Simulation summary

According to r2SCAN, C10HgMn2O10 (P-1, no. 2) (at 3 gigapascals) (remark: doubtful) has a mean electron effective mass of 2.27 m_e.

At the PBEsol level, BaLuTe2F (P4/mmm) shows a mean electron effective mass of 0.21 m_e.

At the vdW-DF-cx level, HfSn2S6 (C2/m) shows a mean electron effective mass of 0.75 m_e.

At the PBEsol level, YBr3 (P63/m, no. 176) shows a mean electron effective mass of 1.36 m_e.

According to BEEF-vdW, double perovskite NbAlSr2O6 (ε_biax = +2.25% in the (111) plane) (remark: doubtful: the result may have an error that comes from the set-up or the analysis) has a mean electron effective mass of 0.98 m_e.

According to PBEsol, MoK2OCl5 (I4mm, no. 107) (remark: doubtful) has a mean electron effective mass of 1.62 m_e.

At the LDA level, SnCaC2O6 (R-3, no. 148) shows a mean electron effective mass of 1.15 m_e.

According to r2SCAN, cubic perovskite NbNaO3 (at 2 gigapascals) (remark: doubtful) has a mean electron effective mass of 0.42 m_e.

According to rSCAN, CsCdCoH6 (P312) (at 12 GPa) has a mean electron effective mass of 1.06 m_e.

At the EV93 level, GaRbBr6 (P1, no. 1) (remark: doubtful) shows a mean electron effective mass of 2.58 m_e.

At the r2SCAN+rVV10 level, La2GeBr2 (R-3m, no. 166) shows a mean electron effective mass of 0.42 m_e.

At the r2SCAN level, Bi2O2Se (I4/mmm, no. 139) (-1.6% [100] uniaxial strain) shows a mean electron effective mass of 0.19 m_e. In the lab, unstrained Bi2O2Se (body-centred tetragonal, I4/mmm) shows an electron mass of 0.14 m_e (single crystal, in the basal plane, 10 K, ARPES).

According to TASK, SnO (Pmn21) (-1.5% biaxial strain in the (100) plane, other dimensions held) has a mean electron effective mass of 0.36 m_e.

At the r2SCAN+D3(BJ) level, TiSn2Se3S3 (R3) (remark: doubtful: the gap is so narrow that the bands may be inverted) shows a mean electron effective mass of 0.55 m_e.

According to PBEsol+D3(BJ), Al4GaSbAs4 (Imm2, no. 44) has a mean electron effective mass of 0.33 m_e.

According to r2SCAN+D3(BJ), Al2STe2 (Imm2) has a mean electron effective mass of 0.35 m_e.